Simulation summary

crystal  space group  case  theory  volume per atom [Å3/atom]  experimental value
CuPtNi2Al2  Amm2  uniaxially strained by +0.8% along [001]  DFT-PBEsol  12.4  -
Nb5MnRh4  P4/mmm  -  DFT-HSE06  15.2  -
Cs2TiI3Cl3  Fmm2  -  DFT-PBEsol  36.1  -
Ta3WB3  R3m  +2.25% uniaxial strain along [0001]  DFT-PBEsol  12.8  -
In3Ga2P2Sb3  C2  -  PET-MAD-S 1.6 (machine-learned potential)  28.5  -
ordered BeMg2.5Zn0.5S4  C2  -  SG4  19.6  -
AlB2-type MnB2  P6/mmm  -  DFT-r2SCAN  7.9  volume = 7.93 Å³/atom (diffraction)
FeMnO3  P2_1/m  -  DFT-PBEsol  10.2  -
Ti3MoCo2Si3  Amm2  biaxially strained by -2% in the (001) plane  DFT-PBEsol  13.0  -
C6HBr2N3O6  C2  at a pressure of 1.5 GPa  HSE06+D3  13.2  C6HBr2N3O6 (C2) at ambient pressure: volume = 14.61 Å³/atom (296 K, diffraction)
CuIrBr6  C2/m  -  rev-vdW-DF2  26.0  -
Pb2NiWO6  C2/m  -  CHGNet 0.3.0 (machine-learned potential)  13.1  -
ordered Hg0.2Zn0.8S0.4Te0.6  R3m  -  PET-OMAD-S (machine-learned potential)  25.5  -
RbPbRhF6  F-43m  at a pressure of 6 GPa  DFT-PBEsol  13.3  -
NbGe  Immm  uniaxially strained by +1.5% along [100]  PET-MAD-S 1.6 (machine-learned potential)  17.6  -
Ti6NbAl5  P2/m  -  DFT-r2SCAN  16.3  -
A15 Mo3Si  Pm-3n  biaxially strained by -3% in the (001) plane  PET-OMAD-S (machine-learned potential)  13.7  unstrained Mo3Si (Pm-3n): volume = 14.58 Å³/atom (diffraction)
Pt2Ni3Pb4  P3m1  biaxially strained by -2.25% in the (0001) plane  DFT-PBEsol  18.2  -
Bi2SbGaS6  R3m  -  rVV10  24.6  -
Fe3Co3PdNi5  Pmm2  at a pressure of 4 GPa  DFT-PBEsol  10.9  -
BaPdSn2  Cmcm  -  DFT-r2SCAN  27.8  -
ordered RuPSe0.5S0.5  P-1  P-1 site ordering, fraction of unlike pairs = 57%  PET-OMAD-S (machine-learned potential)  15.4  -
TaW5Mo4  P4/mmm  -  EAM (force field)  16.1  -
MgTi2Pt9  P4/mmm  -  EAM (force field)  15.5  -